Simulation summary

With HSE06, we obtain for a (10-10)-oriented Sc3Pt2Ag3 surface in P-62m, #189 (film thickness 18.8 Å) a calculated energy gap of 0.00 eV. With TM, we obtain for a neutral tungsten vacancy (next to 8 W) in Nb3W5 in Im-3m, #229 (supercell size: 32 atoms, chemical potential limit: Nb-rich) (remark: doubtful: it includes the strain energy of another functional's geometry) a formation enthalpy of 5.58 eV. With PBEsol+DMFT, we obtain for TiBiSe2 in P-6m2, #187 a largest paramagnetic-state d-shell local moment at long times of 0.378 Bohr magnetons and a maximum instantaneous local moment of a d shell of 1.567 Bohr magnetons. With HISS, we obtain for Ti2TaMn in P4/mmm a calculated energy gap of 0.00 eV. Calculations on a (0001)-oriented BaPb3 surface in R-3m, #166 (film thickness 5.7 Å) with HSE12s (remark: doubtful: it includes the strain energy of another functional's geometry) yield a surface energy per unit area of 0.33 J/m². Calculations on a slab cut parallel to the (100) plane of TiAu (≈14 Å thick, Au → Pt substitution at the outermost Au sites) with HSE12s yield an electronic density of states near the Fermi level (within about 0.2 eV) of 0.549 states/eV per atom, a spin polarization near E_F of 18.93 % and a largest on-site spin moment of 1.358 Bohr magnetons. Calculations on V substituting for U in K4BaU3O12 in Im-3m (1 in 6) with PBEsol+U+D3(BJ) yield a net spin magnetisation per cell of 1 Bohr magnetons and a largest on-site spin moment of 0.164 Bohr magnetons. Calculations on a (010)-oriented Ca2YAu3 surface in Cmmm, #65 (film thickness 15.2 Å) with LDA yield a surface energy per unit area of 1.00 J/m². With LDA, we obtain for Cd5S2Se3 in C2, #5 (remark: doubtful: it includes the strain energy of another functional's geometry) an enthalpy of formation of -0.57 eV atom⁻¹. With r²SCAN, we obtain for palladium replacing iridium in TiFeIrGa in F-43m, #216 (substitution level 1/8) (remark: doubtful) a unit-cell edge length a of 5.969 Å, a ⟨d_NN⟩ (dopant site, 8-fold coordination) of 2.592 Å and a change in cell volume per atom of 0.640 %. Calculations on a (110)-oriented MoAs2 surface in Cmc2_1, #36 (film thickness 9.3 Å) with MS1 (remark: doubtful: it includes the strain energy of another functional's geometry) yield a surface energy per unit area of 1.64 J/m². With r²SCAN+rVV10, we obtain for a (010)-oriented Y2PdAuAl4 surface in Amm2, #38 (film thickness 10.9 Å) an electronic density of states near the Fermi level (within about 0.2 eV) of 0.370 states/eV per atom. With r²SCAN, we obtain for a (110)-oriented ScSeS surface in C2/m, #12 (film thickness 14.5 Å) an ionization potential of 4.45 eV. Calculations on InS in I4/mcm, #140 with r²SCAN yield a volume of 25.6 Å3/atom. Experiment gives InS (Pnnm) a volume of 23.29 Å³/atom (diffraction). With PBEsol, we obtain for Ca substituting for Sr (next to 7 Zn) in Sr4MgZn3 in Pmm2 (1 in 16) an electronic density of states near the Fermi level (within about 0.4 eV) of 0.907 states/eV per atom. Calculations on Hf2VSi2Ge in Cmmm, #65 with TM yield an electronic density of states near the Fermi level (within about 0.4 eV) of 0.707 states/eV per atom. With PET-MAD-S 1.6 (machine-learned potential), we obtain for a neutral gallium vacancy in Rh6PtGa in C2/m, #12 (32-atom simulation cell, with respect to the elemental phases) a formation enthalpy of 3.13 eV. Calculations on CoNi8 in I4/mmm, #139 with PBEsol yield an electronic density of states near the Fermi level (within about 0.4 eV) of 1.372 states/eV per atom, a spin polarization near E_F of -67.85 % and a largest on-site spin moment of 1.794 Bohr magnetons. With HSE06, we obtain for the (11-20) surface of Ti2SnN in P63/mmc (4.7 Å film) a WF of 3.44 eV. With SCAN+rVV10, we obtain for Ta4Cr7Mo in Cmm2, #35 (two solute atoms near each other) an electronic density of states near the Fermi level (within about 0.4 eV) of 0.973 states/eV per atom. Calculations on silicon replacing phosphorus (next to 1 Al and 3 Ga) in Ga3AlP4 in I2_12_12_1, #24 (substitution level 1/16) with HSE06 (remark: doubtful: the cell isn't fully relaxed) yield a calculated largest gap near E_F of 1.736 eV and a calculated energy of the lowest unoccupied state relative to the highest occupied state of 0.000 eV. With HISS, we obtain for a slab cut parallel to the (010) plane of AcLaS4 (~8 Å thick, indexed on the ordered crystal's axes) an electron affinity (EA) of 2.29 eV. Calculations on indium replacing zinc (next to 4 Ta and 8 Zn) in TaCuZn2 in P4mm, #99 (substitution level 1/16) with HSE06 yield a ΔE_sub of 0.29 eV. Calculations on Fe3Co6NiPd5 in Cm, #8 with EAM (force field) yield a Debye characteristic temperature from elastic data of 338.3 K. Calculations on zinc replacing copper in TaNb4Cu4Si4 in I4/m, #87 (substitution level 1/8) with r²SCAN+rVV10 (remark: doubtful: it includes the strain energy of another functional's geometry) yield a ΔE_sub of 0.26 eV. With PBEsol, we obtain for a (110)-oriented PdAu8 surface in I4/mmm, #139 (film thickness 18.2 Å) an electronic density of states near the Fermi level (within about 0.2 eV) of 0.323 states/eV per atom. With r²SCAN+D3(BJ)-ATM, we obtain for Na substituting for Mo in WC-type MoN in P-6m2 (1 in 27) an electronic density of states near the Fermi level (within about 0.4 eV) of 0.497 states/eV per atom. Calculations on the (101) surface of RhCu in I41/amd (9.9 Å film) with LDA yield a WF of 4.94 eV. Calculations on Ga substituting for Al (site 1 of 3) in InAl3N4 in R3m (1 in 12) with MS-B86bl yield a calculated largest gap near E_F of 1.392 eV and a calculated energy of the lowest unoccupied state relative to the highest occupied state of 1.392 eV. With PET-OMat-S+D3(BJ) (machine-learned potential), we obtain for Sr3P2 in P-3m1, #164 a volume of 29.7 Å3/atom. Calculations on gallium replacing silicon in BaSiSe3 in C2/m, #12 (substitution level 1/8) with HSE06 (remark: doubtful: it includes the strain energy of another functional's geometry) yield a ΔE_sub of 1.29 eV. With PBEsol, we obtain for a slab cut parallel to the (001) plane of Sc3Ir2Ga4 (~14 Å thick, indexed on the ordered crystal's axes, outermost Ga replaced by Al) a mean nearest-neighbour distance of 2.613 Å, a thickness excluding van der Waals radii of 12.33 Å and a minimum distance d_min from a substitution site to any atom in the rest of the slab of 2.493 Å.